Al3As7Ga4 (R3), at 6 GPa / HSE06 hybrid DFT / length of lattice vector a 10.38 Å / c-axis lattice parameter 9.609 Å / volumetric mass density 4.914 g/cm^3 / average distance from each atom to its closest neighbor 2.401 Å / shortest Al–neighbor distance in the first coordination shell 2.400 Å / largest Al–ligand distance in the first coordination shell 2.401 Å
AgCl4Cu2 (P-42m), at 4 GPa / r2SCAN meta-GGA / length of lattice vector a 5.112 Å / c-axis lattice parameter 5.543 Å / volumetric mass density 4.319 g/cm^3 / average distance from each atom to its closest neighbor 2.283 Å / shortest Cl–neighbor distance in the first coordination shell 2.251 Å / largest Cl–ligand distance in the first coordination shell 2.472 Å
NiSiV (Pnma), -2% biaxial strain in the (010) plane / r2SCAN meta-GGA / length of lattice vector a 5.856 Å / b-axis length 3.579 Å / c-axis lattice parameter 6.748 Å / volumetric mass density 6.469 g/cm^3 / average distance from each atom to its closest neighbor 2.313 Å / shortest Si–neighbor distance in the first coordination shell 2.235 Å [lab value: NiSiV (Pnma): a = 5.956 Å (powder, Guinier X-ray diffraction, on the paper's own axes)]
Co2InSr2 (Immm), spins ferromagnetic / r2SCAN meta-GGA / length of lattice vector a 4.406 Å / b-axis length 5.731 Å / c-axis lattice parameter 10.03 Å / volumetric mass density 5.352 g/cm^3 / average distance from each atom to its closest neighbor 2.773 Å
C7H3F2Bi (P21/m) / r²SCAN+D3(BJ) (remark: doubtful) / length of lattice vector a 3.499 Å / c-axis lattice parameter 13.19 Å
ordered NaMg0.5Hg0.5F3 (R3), R3 order with 100% unlike pairs / HSE06 hybrid DFT / length of lattice vector a 5.645 Å / c-axis lattice parameter 14.71 Å / volumetric mass density 4.725 g/cm^3 / average distance from each atom to its closest neighbor 2.082 Å
IrW (Cmmm) / r2SCAN meta-GGA / length of lattice vector a 6.518 Å / b-axis length 6.649 Å / c-axis lattice parameter 2.779 Å / volumetric mass density 20.74 g/cm^3 / average distance from each atom to its closest neighbor 2.665 Å / shortest Ir–neighbor distance in the first coordination shell 2.668 Å
C3H9ClSi (P21/m), at 1.5 GPa / HSE06+D3 / length of lattice vector a 5.967 Å / b-axis length 7.297 Å / c-axis lattice parameter 6.297 Å / volumetric mass density 1.317 g/cm^3 / average distance from each atom to its closest neighbor 1.215 Å / shortest Cl–neighbor distance in the first coordination shell 2.097 Å [lab value: C3H9ClSi (P21/m): a = 6.292, b = 7.735, c = 6.745 Å (single crystal, 157 K, single-crystal X-ray diffraction, on the paper's own axes)]
PdSn3P4 (Fmm2) / r2SCAN meta-GGA / length of lattice vector a 8.162 Å / b-axis length 8.166 Å / c-axis lattice parameter 11.56 Å / volumetric mass density 5.054 g/cm^3 / average distance from each atom to its closest neighbor 2.420 Å
Mo3Nb4Ni2 (P-3m1), -2.25% uniaxial strain along [1-100] / r2SCAN meta-GGA / length of lattice vector a 4.368 Å / c-axis lattice parameter 8.361 Å / volumetric mass density 9.193 g/cm^3 / average distance from each atom to its closest neighbor 2.626 Å / shortest Nb–neighbor distance in the first coordination shell 2.607 Å / largest Nb–ligand distance in the first coordination shell 3.206 Å
Ba2BiBr (R-3m) / HSE06 hybrid DFT / length of lattice vector a 5.067 Å / c-axis lattice parameter 23.68 Å / volumetric mass density 5.332 g/cm^3 / average distance from each atom to its closest neighbor 3.493 Å / shortest Ba–neighbor distance in the first coordination shell 3.457 Å / largest Ba–ligand distance in the first coordination shell 3.604 Å
C4H10N2O4 (Pccn) / r²SCAN+D3(BJ) / length of lattice vector a 7.620 Å / b-axis length 8.540 Å / c-axis lattice parameter 10.22 Å / volumetric mass density 1.499 g/cm^3 / average distance from each atom to its closest neighbor 1.119 Å / shortest O–neighbor distance in the first coordination shell 1.247 Å [lab value: a = 7.782, b = 8.642, c = 10.23 Å (293 K, diffraction, on the paper's own axes)]
FePO4 (I41/a), at 6 GPa / r2SCAN meta-GGA / length of lattice vector a 4.453 Å / c-axis lattice parameter 10.79 Å / volumetric mass density 4.683 g/cm^3 / average distance from each atom to its closest neighbor 1.626 Å [lab value: FePO4 (α, trigonal, P3121) at ambient pressure: density 3.02 g/cm³]
Al2CoCu3Hf2 (P3m1) / r2SCAN meta-GGA / length of lattice vector a 4.132 Å / c-axis lattice parameter 7.977 Å / volumetric mass density 9.300 g/cm^3 / average distance from each atom to its closest neighbor 2.509 Å / shortest Cu–neighbor distance in the first coordination shell 2.476 Å / largest Cu–ligand distance in the first coordination shell 2.769 Å
Ag2Ga2La (I4/mmm) / DFT (PBEsol) / length of lattice vector a 4.443 Å / c-axis lattice parameter 10.33 Å / volumetric mass density 8.046 g/cm^3 / average distance from each atom to its closest neighbor 2.690 Å
LiH3O2 (C2/m), +0.75% biaxial strain in the (001) plane / HSE06+D3 / length of lattice vector a 7.324 Å / b-axis length 8.254 Å / c-axis lattice parameter 3.103 Å / volumetric mass density 1.586 g/cm^3 / average distance from each atom to its closest neighbor 1.147 Å / shortest O–neighbor distance in the first coordination shell 0.967 Å [lab value: LiH3O2 (C2/m): a = 7.37, b = 8.26, c = 3.19 Å (diffraction, on the paper's own axes); unstrained LiH3O2 (monoclinic, C2/m): density 1510 kg/m³, or 1.51 g/cm³ (298 K)]
Al2Co2NiRu (P3m1) / r2SCAN meta-GGA / length of lattice vector a 4.061 Å / c-axis lattice parameter 4.977 Å / volumetric mass density 7.745 g/cm^3 / average distance from each atom to its closest neighbor 2.451 Å / shortest Al–neighbor distance in the first coordination shell 2.472 Å / largest Al–ligand distance in the first coordination shell 2.845 Å
Ba3Ga4Ge2 (C2/m) / r2SCAN meta-GGA / length of lattice vector a 12.72 Å / b-axis length 4.371 Å / c-axis lattice parameter 9.107 Å / volumetric mass density 5.489 g/cm^3 / average distance from each atom to its closest neighbor 2.845 Å / interaxial angle β in the conventional cell 92.12 °
ordered Pd2AgZn0.5Hg0.5 (P4/mmm) / r2SCAN meta-GGA / length of lattice vector a 4.263 Å / c-axis lattice parameter 7.025 Å / volumetric mass density 11.80 g/cm^3 / average distance from each atom to its closest neighbor 2.740 Å
AgCo8Ni (P3m1) / DFT (PBEsol) / length of lattice vector a 2.509 Å / c-axis lattice parameter 20.27 Å / volumetric mass density 9.584 g/cm^3 / average distance from each atom to its closest neighbor 2.419 Å
C6Si3Ti2V (P3m1), at 6 GPa / r2SCAN meta-GGA / length of lattice vector a 3.136 Å / c-axis lattice parameter 15.69 Å / volumetric mass density 3.765 g/cm^3 / average distance from each atom to its closest neighbor 1.904 Å / shortest Si–neighbor distance in the first coordination shell 1.867 Å / largest Si–ligand distance in the first coordination shell 1.903 Å
Br2Li5N (Immm) / HSE06 hybrid DFT / length of lattice vector a 3.883 Å / b-axis length 6.018 Å / c-axis lattice parameter 11.73 Å / volumetric mass density 2.527 g/cm^3 / average distance from each atom to its closest neighbor 2.101 Å / shortest Li–neighbor distance in the first coordination shell 1.907 Å [lab value: a = 6.024, b = 11.796, c = 3.907 Å (powder X-ray diffraction, on the paper's own axes)]
InHfZr4N4 (Cm) / r2SCAN meta-GGA / length of lattice vector a 13.85 Å / b-axis length 3.286 Å / c-axis lattice parameter 6.625 Å / volumetric mass density 8.095 g/cm^3 / average distance from each atom to its closest neighbor 2.255 Å / interaxial angle β in the conventional cell 103.6 °
Ga2PtSiSr (I4mm) / r2SCAN meta-GGA / length of lattice vector a 4.315 Å / c-axis lattice parameter 10.63 Å / volumetric mass density 7.555 g/cm^3 / average distance from each atom to its closest neighbor 2.612 Å / shortest Si–neighbor distance in the first coordination shell 2.387 Å / largest Si–ligand distance in the first coordination shell 2.684 Å